Sc2Co2Sn [Immm] was studied in r²SCAN, where its 3d orbital population per Sc atom (occupied states) equals 1.9, its occupied Sc 3d band center relative to the Fermi level equals -1.75 eV, its 3d orbital population per Co atom (occupied states) equals 7.9, its occupied Co 3d band center relative to the Fermi level equals -1.84 eV, its 5s orbital population per Sn atom (occupied states) equals 1.4 and its occupied Sn 5s band center relative to the Fermi level equals -8.18 eV.
Within r²SCAN, TlBa2Ca3Cu4O11 [Pmm2] is found to have a ΔE_f of -1.90 eV atom⁻¹.
UOs2Si2 [#139] was studied in r²SCAN, where its CIELAB lightness L* equals 74, its a* equals 2, its CIELAB yellow-blue coordinate b* equals 3 and its C*_ab equals 3.
Within r²SCAN+rVV10, Sr4SBr6 [#137] is found to have an abs(C_Q) for S of 1.13 MHz and a maximum sulfur nuclear quadrupole resonance (NQR) frequency of 0.567 MHz.
Within r²SCAN+rVV10, K6NbTlAs4 [#62] is found to have a hole eff. mass (c direction) of 2.0 m0, an effective hole mass parallel to a of 8.4 m0 and an effective mass of holes in the b direction of 17 m0.
Cs3HTe [Pm-3m] was studied in r²SCAN+rVV10, where its conduction-band effective mass equals 0.45 m0.
Within r²SCAN, Hf2ZrN [#65] is found to have a CIELAB lightness L* of 78, an a* of 2, a CIELAB yellow-blue coordinate b* of 3 and a C*_ab of 4.
Within r²SCAN, YScSi4CN6 [#186] is found to have an electric field gradient (EFG) V_zz at carbon nuclei of 0.041 ×10²¹ V/m² and a carbon electric field gradient (EFG) asymmetry parameter of 0.00.
LaEuCoH6 [#216] was studied in r²SCAN, where its imaginary part of the interband dielectric function at 0.5 eV equals 12, its imaginary part of the interband dielectric function at 0.75 eV equals 8.5, its imaginary part of the interband dielectric function at 1 eV equals 8.3, its imaginary part of the interband dielectric function at 1.25 eV equals 7.3, its imaginary part of the interband dielectric function at 1.5 eV equals 4.5 and its imaginary part of the interband dielectric function at 2 eV equals 5.7.
wolframite-type ScTaO4 [#13] was studied in r²SCAN, where its elastic shear modulus equals 79.4 GPa, its modulus of elasticity in tension equals 209 GPa, its Poisson's ratio ν equals 0.32, its density ρ equals 6.89 g/cm³, its bulk modulus B equals 189 GPa and its universal elastic anisotropy (A_U) equals 0.47.
La3AuZn2 [P4/mmm] was studied in r²SCAN, where its 3d orbital population per Zn atom (occupied states) equals 9.9 and its occupied Zn 3d band center relative to the Fermi level equals -7.16 eV.
Mn20Si12C [#10] was studied in r²SCAN, where its net magnetization equals 1.61 Bohr magnetons per atom.
Sc3Rh2Ir [#164] was studied in r²SCAN, where its N(E_F) with SOC equals 0.28 per eV per atom and its atomisation energy per atom including spin-orbit effects equals 5.91 eV atom⁻¹.
Within r²SCAN+rVV10, CsKReS4 [#11] is found to have a m(Re) of 0.45 Bohr magnetons.
Within r²SCAN, BaSr2GaO4F [I4/mcm] is found to have an electric field gradient (EFG) V_zz at oxygen nuclei of 5.22 ×10²¹ V/m², an oxygen electric field gradient (EFG) asymmetry parameter of 0.42, an abs(C_Q) for O of 3.23 MHz, a maximum oxygen nuclear quadrupole resonance (NQR) frequency of 0.938 MHz, an electric field gradient (EFG) V_zz at fluorine nuclei of -0.115 ×10²¹ V/m² and a fluorine electric field gradient (EFG) asymmetry parameter of 0.00.
GeSe [#63] was studied in HSE06, where its calculated electronic band gap equals 0.79 eV. Experimentally, GeSe (Pnma) has a band gap of 1.2 eV (optical).